DFT results

| compound | space group | expt. | method | remark | result |
|---|---|---|---|---|---|
| B2 nickel monoaluminide | Pm-3m, cubic | a = 2.86 Å (CsCl type) | LDA | - | lattice parameter along the a axis 2.832 Å |
| marcasite-type ruthenium diphosphide | - | a = 5.117, b = 5.891, c = 2.871 Å (diffraction, on the paper's own axes) | vdW-DF2 | - | lattice parameter along the a axis 5.245 Å; unit cell dimension b 6.085 Å; lattice parameter c 3.030 Å |
| A15 Ti3Ir | Pm-3n | a = 5.009 Å (A15) | vdW-DF2 | - | lattice parameter along the a axis 5.104 Å |
| Mg7Si4O14(OH)2 | C2 | - | HSEsol | - | lattice parameter along the a axis 10.131 Å; unit cell dimension b 11.525 Å; lattice parameter c 5.632 Å; unit-cell angle β 126.48 degrees |
| V3BiPb3O12 | Cc, monoclinic | - | SCAN | - | lattice parameter along the a axis 10.758 Å; unit cell dimension b 15.212 Å; lattice parameter c 9.311 Å; unit-cell angle β 125.32 degrees |
| bytízite (Cu3SbSe3) | - | a = 7.981, b = 10.604, c = 6.834 Å (powder, X-ray diffraction, on the paper's own axes) | HSEsol | - | lattice parameter along the a axis 7.948 Å; unit cell dimension b 10.531 Å; lattice parameter c 6.768 Å |
| spinel tritin tetranitride | Fd-3m, cubic | a = 9.037 Å (powder, neutron diffraction) | AM05 | - | lattice parameter along the a axis 9.035 Å |
| HoIr2 | Fd-3m | a = 7.49 Å (C15 Cu2Mg type) | OFR2 | - | lattice parameter along the a axis 7.478 Å |
| BaMgF4 | Cmc21 | a = 4.126, b = 14.518, c = 5.821 Å (orthorhombic BaZnF4 type, single crystal, Cmc21 setting, single-crystal diffraction data from literature, on the paper's own axes) | BLYP | - | lattice parameter along the a axis 4.172 Å; unit cell dimension b 15.070 Å; lattice parameter c 5.971 Å |
| B2 MgLa | - | a = 3.97 Å (CsCl type) | optB88-vdW | - | lattice parameter along the a axis 3.946 Å |
| half-Heusler titanium nickel stannide | - | a = 5.939 Å (powder XRD) | rev-vdW-DF2 | - | lattice parameter along the a axis 5.914 Å |
| hashemite (barium chromate(VI)) | - | a = 9.103, b = 5.526, c = 7.337 Å (diffraction, on the paper's own axes) | rev-vdW-DF2 | - | lattice parameter along the a axis 9.090 Å; unit cell dimension b 5.525 Å; lattice parameter c 7.320 Å |
| Ni2MnGa | Fm-3m | a = 5.823 Å (cubic austenite) | r2SCANh | - | lattice parameter along the a axis 5.820 Å |
| molybdenum hemicarbide | Pbcn, orthorhombic | a = 4.731 Å (powder XRD, on the paper's own axes) | r2SCAN0 | - | lattice parameter along the a axis 4.681 Å; unit cell dimension b 5.995 Å; lattice parameter c 5.182 Å |
| α-bismuth sesquioxide | P2_1/c, monoclinic | a = 5.849, b = 8.166, c = 7.51 Å (monoclinic alpha, P21/c setting, on the paper's own axes) | r²SCAN | - | lattice parameter along the a axis 5.877 Å; unit cell dimension b 8.211 Å; lattice parameter c 7.512 Å; unit-cell angle β 112.89 degrees |
| CsLu7S11 | Cmce | a = 15.228, b = 13.357, c = 18.777 Å (293 K, diffraction, on the paper's own axes) | rVV10 | - | lattice parameter along the a axis 15.291 Å; unit cell dimension b 13.447 Å; lattice parameter c 18.884 Å |
| In4P6S18 | P2_1/c, monoclinic | - | r²SCAN | - | lattice parameter along the a axis 7.095 Å; unit cell dimension b 10.601 Å; lattice parameter c 18.382 Å; unit-cell angle β 106.76 degrees |
| B1 lead monotelluride | - | a = 6.46 Å (single crystal, 300 K) | r²SCAN | - | lattice parameter along the a axis 6.540 Å |
| fluorite calcium difluoride | - | a = 5.46 Å (cubic) | RPBE | - | lattice parameter along the a axis 5.611 Å |
| L10 HgPt | - | a = 2.971, c = 3.825 Å (diffraction) | optB88-vdW | - | lattice parameter along the a axis 3.027 Å; lattice parameter c 3.957 Å |
| Bi2Sr2O5 | Pnma, orthorhombic | a = 14.307 Å (powder XRD, on the paper's own axes) | PBE0 | - | lattice parameter along the a axis 14.553 Å; unit cell dimension b 6.167 Å; lattice parameter c 7.673 Å |
| Na2SO3 | P-3 | a = 5.44, c = 6.13 Å (G3_2) | vdW-DF2 | - | lattice parameter along the a axis 5.536 Å; lattice parameter c 6.179 Å |
| barium diazide | P2_1/m, monoclinic | a = 5.448, b = 4.399, c = 9.613 Å (single crystal, single-crystal X-ray diffraction, on the paper's own axes) | GGA-PBEsol | - | lattice parameter along the a axis 5.421 Å; unit cell dimension b 4.338 Å; lattice parameter c 9.540 Å; unit-cell angle β 99.30 degrees |
| marcasite-type OsP2 | Pnnm | a = 5.084, b = 5.874, c = 2.904 Å (single crystal, 120 K, single-crystal X-ray diffraction, on the paper's own axes) | r2SCAN0 | - | lattice parameter along the a axis 5.072 Å; unit cell dimension b 5.878 Å; lattice parameter c 2.910 Å |
| Al3Pt2 | P-3m1, trigonal | a = 4.207, c = 5.173 Å (Ni2Al3 type, powder XRD with LaB6 standard) | rev-vdW-DF2 | - | lattice parameter along the a axis 4.217 Å; lattice parameter c 5.230 Å |
| D022 TaPd3 | I4/mmm | a = 3.88, c = 7.978 Å (D022) | r2SCAN+rVV10 | - | lattice parameter along the a axis 3.881 Å; lattice parameter c 7.978 Å |
| tungsten(VI) oxytetrafluoride | P-1, triclinic | - | B3LYP | it relaxed far from the starting structure | lattice parameter along the a axis 6.182 Å; unit cell dimension b 9.922 Å; lattice parameter c 12.277 Å; α 110.14 degrees; unit-cell angle β 91.19 degrees; γ 93.34 degrees |
| fluorite cadmium difluoride | Fm-3m, cubic | a = 5.388 Å (cubic) | LDA | - | lattice parameter along the a axis 5.297 Å |
| mixed-valence perovskite AuCsCl3 | - | a = 7.495, c = 10.88 Å (tetragonal distorted perovskite, powder X-ray diffraction) | HSE06+D3 | - | lattice parameter along the a axis 7.395 Å; lattice parameter c 10.830 Å |
| sigma-Ta2Al | P42/mnm | a = 9.828, c = 5.232 Å (Nb2Al type) | HSE | - | lattice parameter along the a axis 9.910 Å; lattice parameter c 5.153 Å |
| C15 YIr2 | Fd-3m | a = 7.518 Å (C15) | r²SCAN | - | lattice parameter along the a axis 7.544 Å |
| L12 Rh3Ta | - | a = 3.86 Å (L1_2) | r²SCAN | - | lattice parameter along the a axis 3.867 Å |